Crystal & Symmetry & Case & Functional & Remark & Result & measured \\
\hline
Cu$_{2}$MnO$_{4}$ & No. 74 & - & PBE+U & - & net magnetization 0.51 Bohr magnetons per atom & - \\
WNb$_{2}$ & No. 164 & +0.5% biaxial strain in the (0001) plane & PET-OMAD-S (machine-learned potential) & - & strain energy 0.481 meV per atom; mean in-plane stress σ$_{∥}$ (positive = tensile) 0.928 GPa & - \\
SnGeSi$_{4}$O$_{12}$ & No. 5 & - & GGA-PBEsol & - & heat of formation -2.39 eV per atom & - \\
Cu$_{2}$ZnSnO$_{4}$ & No. 164 & - & MACE-MPA-0 (machine-learned potential) & - & K$_{0}$ 114 GPa & - \\
copper(II) chloride & - & sheet & GGA-PBE & doubtful & calculated bandgap 0.00 eV & - \\
LiZnF3 & Pm-3m & - & GGA-PBE & - & atomic volume 9.6 A^3/atom & - \\
MoSSe & - & sheet, +0.5% biaxial strain in its plane & HSE06@PBE & - & calculated minimum direct band gap 1.995 eV & - \\
BaTa$_{3}$O$_{6}$ & No. 160 & - & r²SCAN & - & heat of formation -2.37 eV per atom & - \\
B7N2P3As2 & Imm2 & - & GFN1-xTB (tight binding) & - & lowest zone-center optical phonon frequency (negative if imaginary) 104.6 cm^-1 & - \\
GeSiO$_{4}$ & No. 18 & at 8 GPa & r²SCAN & - & calculated bandgap 4.01 eV & - \\
LiInBr$_{4}$ & No. 65 & - & PBE0 & - & calculated minimum direct band gap 3.377 eV & - \\
CrB$_{2}$O$_{4}$F & No. 145 & - & PBE+U & - & a-axis lattice constant 6.230 Å; lattice parameter c 6.524 Å & - \\
InGaSSe & No. 160 & +3% uniaxial strain along [11-20] & r²SCAN+D3(BJ) & - & a-axis lattice constant 3.810 Å; lattice parameter c 24.09 Å; ρ 4.772 g/cm3; average nearest-neighbour interatomic distance 2.488 Å; shortest Ga nearest-neighbour distance 2.467 Å; longest Ga bond length in the first coordination shell 2.616 Å & - \\
Mo$_{3}$CrN$_{4}$ & No. 12 & - & GGA-PBEsol & - & net magnetization 0.00 Bohr magnetons per atom & - \\
CsPbBrCl2 & P4/mmm & -3% biaxial strain in the (100) plane & LDA & - & orientationally averaged effective hole mass (harmonic average) 0.096 m_e; strain energy 17.18 meV per atom; mean in-plane stress σ$_{∥}$ (positive = tensile) -2.744 GPa & - \\
MgZn3O4 & P3m1 & -1% uniaxial strain along [0001] & GGA-PBE & - & strain energy 0.497 meV per atom; uniaxial stress σ (positive in tension) -1.293 GPa & - \\
HfWN$_{2}$ & No. 156 & - & r²SCAN+SOC & - & average DOS within approximately ±0.2 eV of the Fermi level 0.206 states/eV per atom; mean Fermi velocity ⟨v$_{F}$⟩ 2.053 10⁵ m/s & - \\
ErBi$_{2}$O$_{4}$Cl & No. 123 & - & MACE-MPA-0 (machine-learned potential) & - & atomic volume 17.1 A^3/atom & volume = 16.37 Å³/atom (diffraction) \\
NbW & No. 67 & - & GGA-PBE & - & lowest zone-center optical phonon frequency (negative if imaginary) 97.17 cm^-1 & - \\
MnFe$_{2}$Pt$_{3}$Ni$_{6}$ & No. 25 & - & r²SCAN & - & average DOS within approximately ±0.4 eV of the Fermi level 0.509 states/eV per atom; spin polarization around the Fermi energy -39.69 %; maximum local spin moment 3.727 μ_B & - \\
La$_{2}$CdTiO$_{6}$ & No. 225 & - & CHGNet 0.3.0 (machine-learned potential) & - & atomic volume 13.7 A^3/atom & - \\
MgCdSe$_{2}$ & No. 43 & - & GGA-PBEsol & - & a-axis lattice constant 8.487 Å; unit-cell edge length b 8.489 Å; lattice parameter c 12.05 Å; ρ 4.507 g/cm3; average nearest-neighbour interatomic distance 2.585 Å & - \\
hexagonal magnesium diboride & - & - & r²SCAN & - & atomic volume 9.5 A^3/atom & volume = 9.68 Å³/atom (diffraction) \\
Hf2AgCd & P4mm & +3% biaxial strain in the (001) plane & GGA-PBE & - & atomic volume 21.2 A^3/atom & - \\